Simulation summary

Compound  Space group  Case  Functional  Remark  Result  experiment
BaSrZr2O6  Amm2  +3% shear strain between [010] and [001]  DFT-PBEsol  -  energy relative to the unstrained structure 2.570 meV per atom; shear stress 2.258 GPa  -
rhombohedral AlO6Sc2Y  R3  -  SevenNet-l3i5 (machine-learned potential)  -  formation energy from the elements -3.35 eV/atom  -
tetragonal Au3BrCl2  I4/mmm  -  PET-OMAD-S (machine-learned potential)  without LO-TO splitting  highest phonon wavenumber at q = 0 (without LO–TO splitting) 178 cm-1  -
hexagonal GePt4Si  P-6m2  lattice parameters set to Co4GeSi values  DFT-PBE  -  density of states within about 0.2 eV of the Fermi energy 0.352 states/eV per atom  -
hexagonal CuPb3Zr5  P63/mcm  at a pressure of 1 GPa  EAM (force field)  doubtful: it relaxed to a cell whose proportions differ from the given one's by over 8%; without LO-TO splitting  highest phonon wavenumber at q = 0 (without LO–TO splitting) 229 cm-1  -
In2GaSb3  P3m1  +4.5% biaxial strain in the (10-10) plane  DFT-PBEsol  -  cell volume per atom 34.5 Å³ per atom  -
rock-salt SeSn  Fm-3m  -  DFT-r2SCAN  -  cell volume per atom 27.3 Å³ per atom  volume 27.27 Å³/atom (diffraction)
cubic GeHfO6Sr2  Fm-3m  at a pressure of 5 GPa  PW91  -  computed electronic band gap 4.95 eV  -